DFT results

SrIrO₆I (P312) was studied in rMGGAC (remark: doubtful: the result may owe much to the strain of another method's geometry), where its theoretical lowest direct bandgap equals 2.309 eV.
Mg₄TeO₃ (P6₃mc) was studied in PET-MAD-S 1.6 (machine-learned potential), where its elastic stiffness coefficient c11 equals 51.36 GPa, its elastic stiffness coefficient c12 equals 95.58 GPa, its elastic stiffness coefficient c13 equals 51.37 GPa, its elastic stiffness coefficient c33 equals 181.8 GPa, its elastic stiffness coefficient c44 equals 27.86 GPa and its highest Gamma-point phonon wavenumber of the calculated cell equals 531.3 cm⁻¹.
HfTiMnCo (P4mm) was studied in r2SCAN+rVV10, where its density of states N(E) averaged over approximately EF ± 0.2 eV equals 0.430 states/eV per atom and its average electron speed at the Fermi level equals 3.136 10⁵ m/s.
CuHg₂AlTe₄ (I4̄) was studied in optB88-vdW (remark: doubtful: the gap is so narrow that the bands may be crossed or inverted), where its theoretical bandgap equals 0.1 eV.
Within DFT (PBEsol), Lu₃Si₂N₃O₄ (I4̄m2) is found to have a V/N of 10 Å³/atom.
ScCu₄Al (F4̄3m) was studied in hybrid DFT (HSE06), where its softest optical mode frequency at q = 0 (negative if unstable) equals 88.17 cm⁻¹.
Ba4Zn2Sb3P (Cm) was studied in DFT (PBEsol), where its orientationally averaged effective hole mass (harmonic average) equals 0.387 m₀, its Hill shear modulus equals 18.17 GPa, its Young's modulus (Voigt–Reuss–Hill average) equals 46.84 GPa, its Poisson's ratio from the Hill-averaged bulk and shear moduli equals 0.289 and its polycrystalline P-wave velocity equals 3.353 km s⁻¹.
ZnSiSe₃ (R3̄) was studied in SCAN+rVV10, where its orientationally averaged effective hole mass (harmonic average) equals 0.360 m₀.
Within r2SCAN+SOC, TiCrSi₄C₆ (Pmm2) is found to have a density of states N(E) averaged over approximately EF ± 0.4 eV of 0.128 states/eV per atom, a largest atomic spin magnetic moment of 2.077 Bohr magnetons and a max. abs. orbital moment on a single atom of 0.017 Bohr magnetons.
Within DFT (PBEsol), monoclinic BaBiO3 (C2/m) is found to have a V/N of 16 Å³/atom. When it is measured, the volume is 16.51 Å³/atom (diffraction).
K₆O₂Te (P3̄1m) was studied in hybrid DFT (HSE06) (remark: without LO-TO splitting), where its ω_max(Γ) equals 304 cm⁻¹.
Within DFT (PBEsol), Al₃P₂As (I4̄m2) is found to have a S-wave velocity of the polycrystalline material of 3.918 km s⁻¹ and a Debye characteristic temperature from elastic data of 468.9 K.
HfCuAl (Immm) (at the lattice parameters of HfCuZn) was studied in hybrid DFT (HSE06), where its theoretical bandgap equals 0.0 eV.
In₂GaP₂As (I4̄m2) ((001)-plane biaxial strain: +1.5%) was studied in PET-MAD-S 1.6+D3(BJ) (machine-learned potential), where its V/N equals 25 Å³/atom.
Within DFT (r2SCAN), V₄GaPb (P4/mmm) is found to have a softest optical mode frequency at q = 0 (negative if unstable) of 97.35 cm⁻¹.
Within DFT (PBEsol), Pt₂CuAl₃ (P3̄m1) is found to have a bulk resistivity at room temperature of 13 μΩ·cm.
GaAl₄PAs₄ (Imm2) (pressurized to 3 GPa) was studied in DFT (PBEsol), where its theoretical bandgap equals 1.3 eV.
Within DFT (PBEsol), PbGe₇ (P4̄m2) is found to have an enthalpy of formation of 0.1 eV atom⁻¹.
SrHOI (P6₃mc) ((0001)-plane biaxial strain: -1%) was studied in DFT (r2SCAN), where its (0001) out-of-plane strain equals 0.491 %.
Within DFT-LDA, ZrRhAl₂ (P4/mmm) is found to have an enthalpy of formation of -0.6 eV atom⁻¹.
Within DFT (r2SCAN), K₂MgZnF₆ (Fm3̄m) is found to have an enthalpy of formation of -3.2 eV atom⁻¹.
ScGaAl₂N₄ (P3m1) (ε_[0001] = -1.5%, uniaxial) was studied in DFT-LDA, where its theoretical lowest direct bandgap equals 3.104 eV.
Within rVV10, Te4Sb3AsCl4 (Cm) (remark: without LO-TO splitting) is found to have an ω_max(Γ) of 197 cm⁻¹.
YTaC₂ (R3̄m) was studied in PET-OMat-S (machine-learned potential), where its Hill shear modulus equals 147.8 GPa, its Young's modulus (Voigt–Reuss–Hill average) equals 357.3 GPa, its elastic stiffness coefficient c11 equals 398.4 GPa, its elastic stiffness coefficient c12 equals 104.8 GPa, its elastic stiffness coefficient c13 equals 116.1 GPa and its elastic stiffness coefficient c33 equals 373.5 GPa.
Ba3AlN3 (P63/m) was studied in PET-OMat-S+D3(BJ) (machine-learned potential), where its enthalpy of formation equals -0.8 eV atom⁻¹.
MoRu4Co (R3) (+0.8% biaxial strain in the (0001) plane) was studied in DFT (r2SCAN), where its V/N equals 13 Å³/atom.
Within HSE12s, Hf2Zr2O (P-3m1) (remark: doubtful: the cell is unstable against strain in DFT) is found to have an incompressibility of 133 GPa.
Within PET-OMat-S (machine-learned potential), Mo₃Cu (P2/m) is found to have a softest optical mode frequency at q = 0 (negative if unstable) of 53.07 cm⁻¹.
LiTiRhSn (F4̄3m) was studied in DFT (PBEsol), where its V/N equals 15 Å³/atom.
Within DFT (PBEsol), CaAl₂SnO₆ (R3) is found to have an enthalpy of formation of -2.7 eV atom⁻¹.
scheelite-type barium tungstate (under +2.4% shear between [110] and [001]) was studied in r2SCAN+rVV10, where its E_strained − E_unstrained equals 0.883 meV per atom and its shearing stress (τ) equals 0.714 GPa.
Within DFT-LDA, ZrCuZn₂ (F4̄3m) is found to have a density of states N(E) averaged over approximately EF ± 0.2 eV of 0.332 states/eV per atom and an average electron speed at the Fermi level of 6.733 10⁵ m/s.